Computed values

At the GGA-PBEsol level, rhombohedral Bi<sub>2</sub>RuFeO<sub>6</sub> in R3 shows a spin polarization near the Fermi level of 21.78 % and a highest spin moment of any atom of 3.598 μ_B. According to MACE-MPA-0+D3(BJ) (machine-learned potential), monoclinic ordered MgSe<sub>0.75</sub>Te<sub>0.25</sub> in Cm has a heat of formation of -1.1 eV per atom. At the MACE-MPA-0 (machine-learned potential) level, tetragonal Cd<sub>2</sub>ZnS<sub>3</sub> in I-4m2 (+1% uniaxial strain along [100]) shows an energy relative to the unstrained structure of 0.424 meV per atom and a stress along the uniaxial loading direction (positive for tension) of 0.559 GPa. According to PET-MAD-S 1.6 (machine-learned potential), trigonal YAgZnP<sub>2</sub> in P3m1 (on the lattice of LaAgZnP2) has a second-order elastic constant C<sub>44</sub> of 23.44 GPa, a Poisson's ratio (Voigt–Reuss–Hill average) of 0.286, a longitudinal wave velocity of the polycrystalline aggregate of 4.544 km s⁻¹, a v<sub>t</sub> (polycrystal) of 2.487 km s⁻¹ and a Θ<sub>D</sub> (elastic) of 299.2 K. At the rev-vdW-DF2 level, SnZnO2 in Pm (at 2 GPa) shows a calculated minimum direct band gap of 0.382 eV. According to GGA-PBE, trigonal K<sub>2</sub>PtC<sub>2</sub> in P-3m1 (+2% biaxial strain in the (0001) plane) has a calculated E<sub>g</sub> of 0.9 eV. At the GGA-PBEsol level, CaCO3 in Pnma (+1.6% biaxial strain in the (001) plane) (remark: doubtful) shows a hole conductivity effective mass (directional harmonic mean) of 2.632 m₀. According to GGA-PBEsol, trigonal ZnS (zinc monosulfide) in P3m1 (-3% biaxial strain in the (0001) plane) has a volume per atom of 18 Å^3/atom. Measurements on unstrained ZnS (4-layer polytype, P63mc) find a volume of 19.81 Å³/atom (diffraction). According to GGA-PBEsol, monoclinic Lu<sub>2</sub>Si<sub>2</sub>O<sub>7</sub> (lutetium disilicate) in P2<sub>1</sub>/m (remark: without LO-TO splitting) has an ω<sub>max</sub>(Γ) of 1033 cm-1. According to r2SCAN meta-GGA, gamma-trigermanium tetranitride in Fd-3m (at 6 GPa) has an average electron effective mass of 0.37 m₀. According to DFT-LDA, orthorhombic TaNbO<sub>5</sub> in Pmn2<sub>1</sub> (-3% biaxial strain in the (001) plane) has a hole conductivity effective mass (directional harmonic mean) of 2.160 m₀ and an avg. in-plane stress (+ = tension) of -11.56 GPa. At the GGA-PBEsol level, Pd2GeSi in Pmn21 (+2% biaxial strain in the (100) plane, other dimensions held) shows a mean nearest-neighbor separation of 2.488 angstrom, a d<sub>min</sub>(Si–first shell) of 2.447 angstrom and a longest Si bond length in the first coordination shell of 2.916 angstrom. At the TASK level, hexagonal ordered W<sub>0.5</sub>Mo<sub>0.5</sub>Se<sub>2</sub> in P-6m2 (+0.8% biaxial strain in the (0001) plane) shows a hole conductivity effective mass (directional harmonic mean) of 0.745 m₀. At the GGA-PBEsol level, Ta<sub>4</sub>AlC<sub>3</sub> MAX phase (+2.4% biaxial strain in the (0001) plane) shows a volume per atom of 13 Å^3/atom. Experiment gives unstrained Ta4AlC3 (P63/mmc) a volume of 12.64 Å³/atom (293 K, diffraction). At the SevenNet-l3i5+D3(BJ) (machine-learned potential) level, rhombohedral Ga<sub>2</sub>CS in R3m (remark: without LO-TO splitting) shows an ω<sub>max</sub>(Γ) of 603 cm-1. According to GGA-PBEsol, Mn2NiSSe2 in P3m1 has a unit cell dimension a of 3.577 angstrom, a lattice constant c of 8.639 angstrom, a ρ<sub>calc</sub> of 6.220 g/cm^3 and a mean nearest-neighbor separation of 2.423 angstrom. At the WC level, a freestanding sheet of ordered In<sub>0.5</sub>Ga<sub>0.5</sub>S (on the lattice of InGaSe2) shows a calculated E<sub>g</sub> of 1.3 eV. At the r2SCAN meta-GGA level, a freestanding sheet of ScBiSb<sub>2</sub>Se<sub>6</sub> (remark: doubtful) shows an E<sub>vac</sub> − E<sub>VBM</sub> of 6.1 eV. According to HSEsol, α-quartz GeO2 in P3221 (remark: doubtful: it includes the strain energy of another functional's geometry) has an E − E(P3121) of 0.01 meV per atom. According to GGA-PBEsol, RbMnTe2 in I-4m2 (-1.5% biaxial strain in the (001) plane) has a calculated E<sub>g</sub> of 0.0 eV. According to MACE-MPA-0 (machine-learned potential), HfTiSn2O8 in I-42m has a volume per atom of 11 Å^3/atom. At the GGA-PBEsol level, KAlZr2O6 in P4/mmm shows a heat of formation of -2.4 eV per atom. According to GGA-PBEsol, trigonal ordered Mg<sub>0.25</sub>Cd<sub>0.25</sub>Zn<sub>0.5</sub>O in P3m1 has a hole conductivity effective mass (directional harmonic mean) of 0.498 m₀. According to DFT-LDA, Mg₂AsBr in No. 166 (-0.5% isotropic strain within the (101̄0) plane) (remark: doubtful: the cell isn't fully relaxed) has a calculated E<sub>g</sub> of 0.4 eV. According to DFT-LDA, molybdic anhydride-II has an E − E(Cmcm) of -9.51 meV per atom. At the PET-OMat-S (machine-learned potential) level, tetragonal ordered HgS<sub>0.6</sub>Te<sub>0.4</sub> in I4/mmm (remark: without LO-TO splitting) shows an ω<sub>max</sub>(Γ) of 258 cm-1. At the GGA-PBE level, orthorhombic ZrVMo<sub>2</sub>Si<sub>4</sub> in Pmm2 (on the lattice of ZrTiMo2Si4) shows a mean nearest-neighbor separation of 2.589 angstrom and a V-site bond length averaged over the 12 nearest neighbours of 2.852 angstrom. At the r2SCAN meta-GGA level, rhombohedral TaGe in R-3m shows a density of electronic states g(E) within roughly 0.2 eV on either side of the Fermi level of 0.698 states/eV per atom and an average electron speed at the Fermi level of 5.185 10⁵ m/s. According to GGA-PBE, tetragonal ordered PbZr<sub>0.5</sub>Ti<sub>0.5</sub>O<sub>3</sub> in I4mm (-2.4% biaxial strain in the (001) plane) has a calculated E<sub>g</sub> of 2.3 eV. According to GFN1-xTB (tight binding), HfSi3C4 in P3m1 has a lowest optical-branch frequency at the BZ center (negative for an imaginary mode) of 64.03 cm-1. According to MACE-MPA-0+D3(BJ) (machine-learned potential), β-gallium monosulfide in P6<sub>3</sub>/mmc (remark: without LO-TO splitting) has an ω<sub>max</sub>(Γ) of 356 cm-1. In the lab, it shows a highest zone-centre phonon of 360.6 cm⁻¹ (β, single crystal, 298 K, A1g, highest Raman-active mode, Raman scattering). According to GGA-PBE, hexagonal ordered Ta<sub>0.5</sub>Nb<sub>0.5</sub>C in P-6m2 has a heat of formation of -0.2 eV per atom.